First-principles data

Q: What does LDA give for In5GaAl2P6As2 [Cm]?
A: The volume is 24 A^3/atom.

Task: estimate the PET-MAD-S 1.6+D3(BJ) (machine-learned potential) result for wurtzite ZnS [P63mc].
Answer: volume 19 A^3/atom
In experiments on ZnS (P63mc), the volume is 19.81 Å³/atom (diffraction).

Task: estimate the PBE result for Li2CuW2O8 [P-1].
Answer: volume 11 A^3/atom
Experimentally, it has a volume of 10.64 Å³/atom (diffraction).

Task: estimate the PET-OMat-S+D3(BJ) (machine-learned potential) result for tetragonal Na3PS4 [P-42_1c].
Answer: volume 20 A^3/atom
As measured, it has a volume of 21.44 Å³/atom (300 K, diffraction).

Q: What does PBE give for HfSnS4 [Imma]?
A: The volume is 24 A^3/atom.

Q: What does PBEsol give for beta-Sn?
A: The volume is 27 A^3/atom.
Experiment gives it a volume of 27.06 Å³/atom (298 K, diffraction).

Task: estimate the PBEsol result for Si5GeN8 [R-3m].
Answer: volume 9 A^3/atom

Task: estimate the PBEsol result for Li3AgCl4 [R-3m].
Answer: volume 17 A^3/atom

Task: estimate the PET-OMAD-S (machine-learned potential) result for TiNbSi4 [F222].
Answer: volume 14 A^3/atom

Q: What does LDA give for Mg2Sc2AlGaO8 [Pm]?
A: The volume is 11 A^3/atom.

Q: What does optB88-vdW give for HfZr3C3N [Amm2]?
A: The volume is 13 A^3/atom.

Task: estimate the Stillinger-Weber (force field) result for Cd3Hg2S3Se2 [R3m].
Answer: volume 26 A^3/atom